Q: What does DFT (r2SCAN) give for ordered Si0.5Ge0.5 (space group P6_3mc) (+1% (10-10) biaxial strain)?
A: The calculated band-gap energy is 0.59 eV.
As measured, Si0.5Ge0.5 (alloy, amorphous) has an optical gap of 1.43 eV (film, hydrogenated a-Si,Ge:H, about 50 at.% Ge, magnetron sputtered, Tauc plot).

Task: estimate the HSE06+D3 result for hcp argon (P = 2 GPa).
Answer: calculated minimum direct band gap 10.60 eV
Experiment gives Ar (Fm-3m) at ambient pressure a band gap of 14.16 eV (limit of the j=3/2 exciton series).